Calculated properties

CoAl6 (Immm) by PBE -> atomic volume 14.9 Å^3/atom
Hf2Ta3CN4 (Cm) by PET-OMat-S (machine-learned potential) -> formation energy from the elements -1.21 eV/atom
Zr3CN2 (Immm), (010) surface, 9.2 Å thick layer by PBEsol -> work function Φ 2.58 eV
PdNiGeSi (Pmc21), (010) surface, 5.9 Å thick layer by PBEsol -> work function Φ 4.33 eV
Sn2S3Se (Pmn21), nanosheet, 2L by HSE06@PBE -> calculated Eg^dir 1.696 eV
3R-MoSSe (R3m), sheet, 1 layer by rev-vdW-DF2 -> calculated energy band gap 1.68 eV [expt.: MoSSe (P3m1): optical gap = 1.68 eV (film, 1 layer, photoluminescence)]
In6TeS5, nanosheet by HSE06@PBE (remark: doubtful) -> ionization potential (IP) 6.79 eV
SrSnO2 (P21/m), (010) surface, 8.9 Å thick layer by PET-OMAD-S (machine-learned potential) -> specific surface energy 0.49 J m⁻²
NbMoReS6 (Cm), nanosheet, 2L by PET-MAD-S 1.6+D3(BJ) (machine-learned potential) -> cleavage energy 0.50 J m⁻²
GeSiN2O (P21) by HSEsol -> calculated Eg^dir 5.376 eV
rubidium nickel chloride (P63/mmc) by PBE -> elastic stiffness c44 0.62 GPa, maximum local spin moment 1.481 Bohr magnetons, Poisson's ratio νH in the Hill approximation 0.375 [expt.: ordered moment = 1.5 μB (hexagonal, for Ni, 4.2 K)]
wurtzite zinc telluride by PBE (remark: doubtful: it includes the strain energy of another functional's geometry) -> formation energy from the elements -0.44 eV/atom [expt.: ZnTe (F-43m): formation enthalpy = -119.2 kJ/mol (experimental value from handbooks)]
AlGaN2 (Pmc21) by PBE0@PBE -> calculated energy band gap 5.01 eV
iron monosilicide (P63/mmc), (10-10) surface, 7.2 Å thick layer by PBE -> DOS near EF (about ±0.2 eV) 0.903 states/eV per atom, maximum local spin moment 1.090 Bohr magnetons
GeSiO4 (P21/c), (001) surface, 9.4 Å thick layer by PBE -> calculated energy band gap 2.58 eV
MgCdZn2O4 (Amm2), (010) surface, 4.0 Å thick layer by LDA (remark: doubtful: it includes the strain energy of another functional's geometry) -> specific surface energy 2.83 J m⁻²